First-principles data

In the lab, unstrained Cu4O3 (I41/amd) shows an ordered moment of 0.46 μB (single crystal, for Cu, single-crystal neutron diffraction). We ran HISS on paramelaconite (Cu$_4$O$_3$) (under biaxial strain of -2.4% in the (110) plane, other dimensions fixed) and found that its largest single-site spin moment (m$_{max}$) is 0.750 Bohr magnetons. We ran DFT-r2SCAN on BaMoBiO6 (P312) (on the lattice of BaMoSbO6) and found that its DOS within ~0.2 eV of E$_F$ is 0.309 states/eV per atom. When Sc$_4$SbS$_3$ (No. 25) is calculated with DFT-r2SCAN, the mean atomic volume is 20.1 Å^3/atom. We ran rigid-ion Morse (force field) on SrMg2Ti2O7 (Cm) (Cm order with 50% unlike pairs) and found that its Voigt–Reuss–Hill shear modulus is 57.60 GPa, its Young's modulus E in the Hill approximation is 149.9 GPa, its maximum zone-centre phonon frequency ω$_{max}$ of the modelled cell is 848.4 cm-1, its isotropic Poisson ratio (VRH) is 0.301, its longitudinal sound velocity v$_l$ (polycrystalline) is 7.054 km/s and its v$_t$ (polycrystal) is 3.764 km/s. We ran DFT-HSE06 on Al$_6$IrNi$_3$Pt$_2$ (No. 38) and found that its calculated energy gap is 0.00 eV. When Bi$_3$CoRh$_4$La$_2$ (No. 115) is calculated with MACE-MPA-0 (machine-learned potential), the Voigt–Reuss–Hill shear modulus is 17.21 GPa, the Young's modulus E in the Hill approximation is 48.74 GPa, the C$_{11}$ is 118.7 GPa, the C$_{12}$ is 71.83 GPa, the C$_{13}$ is 98.09 GPa and the C$_{33}$ is 122.5 GPa. We ran rVV10 on Ta$_4$Zr$_4$TeSe$_3$ (No. 107) and found that its C$_{44}$ is 28.39 GPa, its isotropic Poisson ratio (VRH) is 0.235, its longitudinal sound velocity v$_l$ (polycrystalline) is 3.664 km/s, its v$_t$ (polycrystal) is 2.157 km/s and its θ$_D$ from the mean sound velocity is 254.8 K. Experiment gives I (Cmce) at ambient pressure a density of 5 g/cm³. When iodine (No. 139) (at 4 gigapascals) is calculated with r2SCAN+D3(BJ), the lattice constant a is 3.139 Å, the length of lattice vector c is 6.702 Å, the density is 6.383 g/cm³, the mean NN distance is 3.139 Å, the minimum first-shell distance around I is 3.139 Å and the longest I–X distance (X = first-shell neighbor) is 3.139 Å. We ran DFT-HSE06 on InAl4PSb4 (I-4) (at 1 GPa) and found that its mean atomic volume is 27.7 Å^3/atom. When KSbF6 (Fm-3m) (+1.5% uniaxial strain along [001], other dimensions held) is calculated with DFT-PBEsol (remark: without LO-TO splitting), the highest phonon wavenumber at q = 0 (without LO–TO splitting) is 639 cm-1. When CsHBr$_2$ (No. 140) is calculated with rSCAN, the calculated energy gap is 5.01 eV. Measurements on unstrained Nb2O5 (C2/c) find a volume of 11.91 Å³/atom (diffraction). When N-niobia (No. 12) (-1.2% (001) biaxial strain) is calculated with PET-MAD-S 1.6 (machine-learned potential), the mean atomic volume is 13.8 Å^3/atom. When Hf2TiSiC4 (P3m1) (P3m1 order with 10% unlike pairs) is calculated with PET-OMat-S (machine-learned potential), the relative energy vs. the P3m1 ordering with 20% heteroatomic pairs is -38.67 meV/atom. In the lab, N2O (solid, Pa-3) at ambient pressure shows a density of 1.605 g/cm³ (78 K). When dinitrogen monoxide (No. 62) (at 2 gigapascals) is calculated with HSE06+D3, the lattice constant a is 5.782 Å, the b lattice parameter is 5.369 Å, the length of lattice vector c is 5.220 Å, the density is 1.804 g/cm³, the mean NN distance is 1.144 Å and the minimum first-shell distance around O is 1.186 Å. We ran r2SCAN-L on AuAg$_2$RbS$_2$ (No. 12) (C2/m ordering, 33% unlike pairs) and found that its CBM effective mass is 0.45 m_e. We ran rVV10 on C$_6$H$_{18}$Cr$_2$N$_{12}$ (No. 148) and found that its calculated energy gap is 1.91 eV.